r2SCAN meta-GGA run on Pb₂CaO₃ (space group Immm) (remark: without LO-TO splitting) finished: highest optical phonon frequency at Γ = 341 cm^-1
r2SCAN+rVV10 run on BeThN2 (space group Cmc21) (remark: without LO-TO splitting) finished: highest optical phonon frequency at Γ = 884 cm^-1
r2SCAN+rVV10 run on pyrite-type MgSe₂ (space group Pa3̄) (remark: without LO-TO splitting) finished: highest optical phonon frequency at Γ = 274 cm^-1
r2SCAN+rVV10 run on lithium fluoride (remark: without LO-TO splitting) finished: highest optical phonon frequency at Γ = 331 cm^-1; vs lab value: highest zone-centre phonon 305.2 cm⁻¹
r2SCAN+rVV10 run on Sr₃RuC₄N₄ (space group Cm) (remark: without LO-TO splitting) finished: highest optical phonon frequency at Γ = 1901 cm^-1
r2SCAN+rVV10 run on ZrBaN₂ (space group P4/nmm) (remark: without LO-TO splitting) finished: highest optical phonon frequency at Γ = 717 cm^-1
r2SCAN+rVV10 run on AlBe₄NaP₄ (space group I4̄m2) (remark: without LO-TO splitting) finished: highest optical phonon frequency at Γ = 602 cm^-1
r2SCAN+rVV10 run on calcium fluorosilicate (space group R3̄) (remark: without LO-TO splitting) finished: highest optical phonon frequency at Γ = 722 cm^-1
r2SCAN+rVV10 run on NbRbOCl₄ (space group C2) (remark: without LO-TO splitting) finished: highest optical phonon frequency at Γ = 752 cm^-1
r2SCAN+rVV10 run on TlKSb₂Te₄ (space group R3̄m) (remark: without LO-TO splitting) finished: highest optical phonon frequency at Γ = 162 cm^-1
r2SCAN meta-GGA run on CoAsS (space group Pca21) (remark: without LO-TO splitting) finished: highest optical phonon frequency at Γ = 408 cm^-1
r2SCAN+rVV10 run on NaGeBr₃ (space group R3c) (remark: without LO-TO splitting) finished: highest optical phonon frequency at Γ = 219 cm^-1
r2SCAN meta-GGA run on β-NaFeO2-type lithium thioindate (remark: without LO-TO splitting) finished: highest optical phonon frequency at Γ = 379 cm^-1; vs lab value: highest zone-centre phonon 400 cm⁻¹ (at room temperature, by infrared reflectivity, on a single crystal)
r2SCAN meta-GGA run on BiLaBaSeS₃ (space group Pnma) (remark: without LO-TO splitting) finished: highest optical phonon frequency at Γ = 287 cm^-1
r2SCAN+rVV10 run on NaCaB₃F₁₂ (space group P312) (remark: without LO-TO splitting) finished: highest optical phonon frequency at Γ = 1177 cm^-1
r2SCAN meta-GGA run on TbSiBO5 (space group P21/c) (remark: without LO-TO splitting) finished: highest optical phonon frequency at Γ = 1128 cm^-1
r2SCAN meta-GGA run on AlLuF₆ (space group I4/m) (remark: without LO-TO splitting) finished: highest optical phonon frequency at Γ = 666 cm^-1
r2SCAN meta-GGA run on CuDy₃GeSe₇ (space group P6₃) (remark: without LO-TO splitting) finished: highest optical phonon frequency at Γ = 299 cm^-1
r2SCAN meta-GGA run on Li₂KBr₃ (space group Cmc2₁) (remark: without LO-TO splitting) finished: highest optical phonon frequency at Γ = 348 cm^-1
r2SCAN+rVV10 run on Au₃RbSe₂ (space group P3̄m1) (remark: without LO-TO splitting) finished: highest optical phonon frequency at Γ = 245 cm^-1
r2SCAN meta-GGA run on lithium hexafluoroarsenate (space group R3̄) (remark: without LO-TO splitting) finished: highest optical phonon frequency at Γ = 685 cm^-1; vs lab value: highest zone-centre phonon 712 cm⁻¹ (powder, infrared absorption)
r2SCAN meta-GGA run on CsNa2BN2 (space group I4/mmm) (remark: without LO-TO splitting) finished: highest optical phonon frequency at Γ = 1663 cm^-1
r2SCAN meta-GGA run on AlAcSrO₄ (space group C2/m) (remark: without LO-TO splitting) finished: highest optical phonon frequency at Γ = 645 cm^-1
r2SCAN meta-GGA run on Ti₂CaBaO₆ (space group Amm2) (remark: without LO-TO splitting) finished: highest optical phonon frequency at Γ = 805 cm^-1